Computed values

Crystal  Space group  Case  Theory  Result  expt.
Ge5 Si7  P1, #1  indium at the germanium position (site 5 of 5), 1 in 10  PBEsol  lattice parameter a 3.929 angstrom; unit-cell parameter b 6.811 angstrom; c-axis length 10.46 angstrom; average nearest-neighbor distance at the 4-coordinate dopant site 2.525 angstrom; atomic volume change ΔΩ/Ω_0 1.863 %  -
Co2Cu  P2/m  (001) surface, 6.1 Å film  r²SCAN+rVV10  work function φ 5.0 eV  -
In4 S1 Se3  Pm3̄m, #221  -  BLYP  density of states N(E) averaged over approximately E_F ± 0.4 eV 0.512 states/eV per atom  -
S1 Se1 Sn1  Pmn2₁, #31  atomically thin sheet, 2 layers  PBE+D3(BJ)  calculated E_g 0.8 eV  S1 Se1 Sn1 (alloy, P-3m1): band gap = 1.59 eV (nanostructure, diffuse reflectance)